Simulation summary

- TaMo5 (Cmmm, No. 65), biaxial ε_∥ = +1%, (001) plane: r²SCAN+SOC volume per atom 16.2 A^3/atom
- AlSeCl (P-1, No. 2): rVV10 volume per atom 26.3 A^3/atom
- MgAgCu2 (P4/mmm, No. 123): WC volume per atom 14.2 A^3/atom
- K2Li2ZrTe4 (C222): PET-OMat-S+D3(BJ) (machine-learned potential) volume per atom 32.1 A^3/atom
- Ru2Pd4NiPtGe4 (I-42m, No. 121): SevenNet-l3i5 (machine-learned potential) volume per atom 15.4 A^3/atom
- TiPdSi (P63mc): PET-OMat-S (machine-learned potential) volume per atom 15.4 A^3/atom
- LaInS2 (R-3m): MACE-MPA-0 (machine-learned potential) volume per atom 30.0 A^3/atom
- RbCaSbCl6 (P312): r2SCAN meta-GGA volume per atom 34.1 A^3/atom
- Al2B (P-3m1, No. 164): SevenNet-0 (machine-learned potential) volume per atom 12.7 A^3/atom
- Ti4N3 (Cmmm), -0.75% uniaxial strain along [010]: GGA-PBEsol volume per atom 10.5 A^3/atom
- rocksalt barium monotelluride: HSE06 hybrid DFT volume per atom 43.7 A^3/atom [observed: volume 42.62 Å³/atom (diffraction)]
- bismuth(III) nitride (BiN) (C2/m, No. 12): PET-OMat-S+D3(BJ) (machine-learned potential) volume per atom 33.4 A^3/atom